Simulation summary

AlO7ScSi2 [No. 5] / WC / hole mass (harmonic mean over directions): 2.401 m_e
Al2GaIn3N6 [No. 8] / WC / computed band gap: 1.0 eV
(11-20) Al3NiPt surface [No. 156], film thickness 4.1 Å / WC (remark: doubtful: it includes the strain energy of another functional's geometry) / surface energy: 1.8 J/m2
t-BaF4Sn, free-standing 2D crystal, 1 layer thick / PBE+D3(BJ) / electron affinity: 1.4 eV
(100) O4TiZr surface [No. 31], film thickness 7.8 Å / PBE / computed band gap: 3.8 eV; vs lab value: bulk O4TiZr (alloy, Pbcn): band gap = 3.65 eV (diffuse reflectance at room temperature)
ClCr2I5, free-standing 2D crystal / WC (remark: doubtful) / electron affinity: 4.8 eV
BGaP2 [No. 160], zinc substituting for gallium (Zn_Ga), biaxial ε_∥ = +1% in (0001) ({111} in cubic indices), 1/7 substitution / PBE / lattice constant a: 3.581 Å / lattice constant c: 17.75 Å / mean distance from the doped site to its 4 nearest neighbours: 2.290 Å / change in volume per atom: 0.443 %
AlCoO3 [No. 148], gallium substituting for aluminum (Ga_Al), substituted fraction x = 1/8 / PBEsol / lattice constant a: 4.800 Å / lattice constant c: 12.89 Å / mean distance from the doped site to its 6 nearest neighbours: 1.981 Å / change in volume per atom: 0.813 %
2H ε-GaSe, free-standing 2D crystal, 1 layer thick / PBE+D3(BJ) / cleavage energy: 0.3 J/m2
MgO3Si [No. 12] / rigid-ion Morse (force field) / lowest optical phonon at the zone centre (negative if imaginary): -166.3 cm⁻¹
N4Zr3 [No. 141], neutral copper at an interstitial site (Cu_i), 28-atom supercell, N-rich conditions / LDA (remark: doubtful: it includes the strain energy of another functional's geometry) / formation energy: 1.6 eV
CaPbS2 [R-3m], (11-20) surface, 8.1 Å film / PBE / ionization energy: 4.4 eV